1. NiCo3Si8 (No. 221), pressure: 4 GPa: GFN1-xTB (tight binding) volume 14 Å³/atom
2. Pb3Y2Cd3 (No. 187): PET-OMat-S (machine-learned potential) volume 29 Å³/atom
3. cubic WO3: RPBE volume 14 Å³/atom [experimental value: WO3 (P21/c): volume = 13.22 Å³/atom (diffraction)]
4. SnPt2S3Se3 (P3m1), +1.5% uniaxial strain along [11-20]: r²SCAN+D3(BJ) volume 21 Å³/atom
5. InHf3N4 (No. 221): PBE volume 12 Å³/atom
6. TlCsP2S6 (No. 44), (100) plane strained biaxially by +2.4%: PBEsol volume 28 Å³/atom
7. HfSiGe2O8 (No. 2): MACE-MPA-0 (machine-learned potential) volume 10 Å³/atom
8. ferroelectric LiNbO3 (R3c), -0.75% biaxial strain in the (0001) plane: MACE-MPA-0 (machine-learned potential) volume 11 Å³/atom [experimental value: unstrained LiNbO3 (R3c): volume = 10.62 Å³/atom (293 K, diffraction)]
9. BaI2 (No. 189): r2SCAN volume 43 Å³/atom [experimental value: BaI2 (Pnma): volume = 42.18 Å³/atom (diffraction)]
10. GeSiO4 (Ima2), at 1.5 GPa: PET-OMat-S (machine-learned potential) volume 17 Å³/atom
11. PdCoMn2 (No. 123): SevenNet-l3i5 (machine-learned potential) volume 13 Å³/atom
12. AlB3N4 (C2/m), at 2 GPa: PET-OMAD-S+D3(BJ) (machine-learned potential) volume 9 Å³/atom
13. Cu6CrZr (No. 25): MACE-MPA-0 (machine-learned potential) volume 14 Å³/atom
14. HFeSe2 (No. 58), (001) plane strained biaxially by +0.8%: PET-OMat-S (machine-learned potential) volume 14 Å³/atom
15. ordered Ga0.5Al0.5N (No. 156): PBE volume 11 Å³/atom
16. NbTa2Hf2C5 (No. 166), (0001) plane strained biaxially by -1%: SevenNet-l3i5 (machine-learned potential) volume 12 Å³/atom
17. NaPt4Sb2 (R-3m): PBE volume 20 Å³/atom
18. Mo4S5Se3 (Pm), Pm order with 50% unlike pairs: LDA volume 18 Å³/atom
19. Cs2BrCl (P4/mmm): PET-MAD-S 1.6 (machine-learned potential) volume 38 Å³/atom
20. Ni2NH (P-4m2), at 4 GPa: PET-MAD-S 1.6 (machine-learned potential) volume 8 Å³/atom
21. Li3NaH8N4 (No. 5), pressure: 4.5 GPa: PBEsol volume 7 Å³/atom
22. HfCSi4N8 (No. 6): PET-OMAD-S (machine-learned potential) volume 11 Å³/atom
23. Ga7P4Sb3 (Cm), Cm order with 33% unlike pairs: PBE volume 24 Å³/atom
24. Mo3TiCN3 (No. 156), (0001) plane strained biaxially by -1.6%: PET-OMAD-S (machine-learned potential) volume 10 Å³/atom
25. SiC3 (P-4m2), +4.5% biaxial strain in the (001) plane: Tersoff (force field) volume 9 Å³/atom
26. rhodochrosite (MnCO3): CHGNet 0.3.0 (machine-learned potential) volume 11 Å³/atom [experimental value: volume = 10.29 Å³/atom (295 K, diffraction)]
27. LaMg7 (No. 123), (001) plane strained biaxially by -1%: SevenNet-l3i5 (machine-learned potential) volume 25 Å³/atom
28. ordered In0.75Al0.25As (No. 6): PBEsol volume 27 Å³/atom
29. Zn2RbBO3F2 (No. 155): SevenNet-l3i5 (machine-learned potential) volume 18 Å³/atom
30. L12 Co3Al: PBE volume 11 Å³/atom
31. Ni2SrGe2 (No. 139): PBEsol volume 17 Å³/atom
32. ZnMgNBr (No. 160), pressure: 1 GPa: r²SCAN+rVV10 volume 15 Å³/atom